In experiments on unstrained SiO2 (P42/mnm), the highest zone-centre phonon is 966.2 cm⁻¹ (Raman). When tetragonal SiO2 (silicon dioxide) (space group I41/amd) (-2.4% uniaxial deformation along [100]) is calculated with non-SCC DFTB (tight binding) (remark: without LO-TO splitting), the highest zone-center phonon is 1130 cm⁻¹. When a free-standing 2D crystal of SnTaTe4 (+3% in-plane biaxial strain) is calculated with DFT-PBE (remark: without LO-TO splitting), the highest zone-center phonon is 155 cm⁻¹. When cubic NbAg3S4 (space group P-43m) is calculated with DFT-PBE (remark: without LO-TO splitting), the highest zone-center phonon is 378 cm⁻¹. We ran MACE-MPA-0 (machine-learned potential) on tetragonal Sn5PbBa4O15 (space group P4/mmm) (remark: without LO-TO splitting) and found that its highest zone-center phonon is 668 cm⁻¹. We ran DFT-PBEsol on hexagonal InAlO3 (space group P63/mmc) (remark: without LO-TO splitting) and found that its highest zone-center phonon is 760 cm⁻¹. We ran DFT (LDA) on rhombohedral PbSiPAs (space group R3m) (remark: without LO-TO splitting) and found that its highest zone-center phonon is 531 cm⁻¹. When cubic PbOs (space group P213) is calculated with DFT-PBEsol (remark: without LO-TO splitting), the highest zone-center phonon is 178 cm⁻¹. When monoclinic In4PAs3 (space group Pm) is calculated with DFT-PBEsol (remark: without LO-TO splitting), the highest zone-center phonon is 302 cm⁻¹. We ran DFT-PBEsol on trigonal AgKBr2 (space group P-3m1) ((0001) plane strained biaxially by -1.5%) (remark: without LO-TO splitting) and found that its highest zone-center phonon is 152 cm⁻¹. When CdZnTe2 (space group P3m1) is calculated with MACE-MPA-0 (machine-learned potential) (remark: without LO-TO splitting), the highest zone-center phonon is 156 cm⁻¹. We ran DFT-r2SCAN on a free-standing 2D crystal of Sb2Se2Te (remark: without LO-TO splitting) and found that its highest zone-center phonon is 198 cm⁻¹. We ran PET-OMat-S (machine-learned potential) on rhombohedral Mn2BiSbO6 (space group R3) (remark: without LO-TO splitting) and found that its highest zone-center phonon is 512 cm⁻¹. When B2 TaRu (space group Pm-3m) is calculated with DFT (LDA) (remark: without LO-TO splitting), the highest zone-center phonon is 142 cm⁻¹. We ran DFT-PBEsol on orthorhombic In4Au (space group Ccce) (remark: without LO-TO splitting) and found that its highest zone-center phonon is 142 cm⁻¹. When monoclinic Mo3TaN4 (space group C2/m) is calculated with PET-OMAD-S (machine-learned potential) (remark: without LO-TO splitting), the highest zone-center phonon is 622 cm⁻¹. We ran DFT-PBEsol on Ga2Ir (space group P4/mmm) (remark: without LO-TO splitting) and found that its highest zone-center phonon is 249 cm⁻¹. When trigonal Mg3Sb2 (magnesium antimonide) (space group P-3m1) ((10-10) plane strained biaxially by -3%) is calculated with DFT-PBEsol (remark: without LO-TO splitting), the highest zone-center phonon is 252 cm⁻¹. We ran DFT-PBEsol on TiSiO4 (space group Cmmm) (+3% biaxial strain in the (001) plane) (remark: without LO-TO splitting) and found that its highest zone-center phonon is 798 cm⁻¹. We ran PET-MAD-S 1.6 (machine-learned potential) on monoclinic NbTaP2O10 (space group Pm) (remark: without LO-TO splitting) and found that its highest zone-center phonon is 1313 cm⁻¹. We ran PW91 on hcp palladium (remark: without LO-TO splitting) and found that its highest zone-center phonon is 214 cm⁻¹. When orthorhombic Pb2ScKSe6 (space group Amm2) is calculated with MACE-MPA-0 (machine-learned potential) (remark: without LO-TO splitting), the highest zone-center phonon is 242 cm⁻¹. Experiment gives Sc (P63/mmc) a highest zone-centre phonon of 230.5 cm⁻¹ (inelastic neutron scattering). We ran DFT-r2SCAN on hcp Sc (space group P63/mmc) (remark: without LO-TO splitting) and found that its highest zone-center phonon is 236 cm⁻¹. We ran DFT-PBEsol on L10 FeNi (biaxially strained by +3% in the (100) plane, cell otherwise fixed) (remark: without LO-TO splitting) and found that its highest zone-center phonon is 260 cm⁻¹. When trigonal AlGaN2 (space group P3m1) (at 0.5 gigapascals) is calculated with PET-OMat-S (machine-learned potential) (remark: without LO-TO splitting), the highest zone-center phonon is 689 cm⁻¹. We ran MACE-MPA-0 (machine-learned potential) on orthorhombic MoTi3CN3 (space group Amm2) (remark: without LO-TO splitting) and found that its highest zone-center phonon is 608 cm⁻¹. When orthorhombic PdRb2Te2 (space group Immm) ((001) plane strained biaxially by +3%) is calculated with PET-OMat-S (machine-learned potential) (remark: without LO-TO splitting), the highest zone-center phonon is 175 cm⁻¹. When rhombohedral LaRbS2 (space group R-3m) is calculated with WC (remark: without LO-TO splitting), the highest zone-center phonon is 242 cm⁻¹. When tetragonal WO3 (tungsten(VI) oxide) (space group P4/nmm) ((001) plane strained biaxially by -0.75%) is calculated with DFT-PBEsol (remark: without LO-TO splitting), the highest zone-center phonon is 1062 cm⁻¹. We ran PET-OMat-S (machine-learned potential) on orthorhombic NiPdIrSi6 (space group Imm2) (remark: without LO-TO splitting) and found that its highest zone-center phonon is 383 cm⁻¹. We ran PET-OMat-S+D3(BJ) (machine-learned potential) on triclinic Al12P6As3BiSb2 (space group P1) (remark: without LO-TO splitting) and found that its highest zone-center phonon is 427 cm⁻¹. We ran DFT-PBE on tetragonal Li4PH (space group I41/a) (remark: without LO-TO splitting) and found that its highest zone-center phonon is 908 cm⁻¹. When hexagonal SnAl (space group P-6m2) is calculated with PET-OMAD-S (machine-learned potential) (remark: without LO-TO splitting), the highest zone-center phonon is 227 cm⁻¹.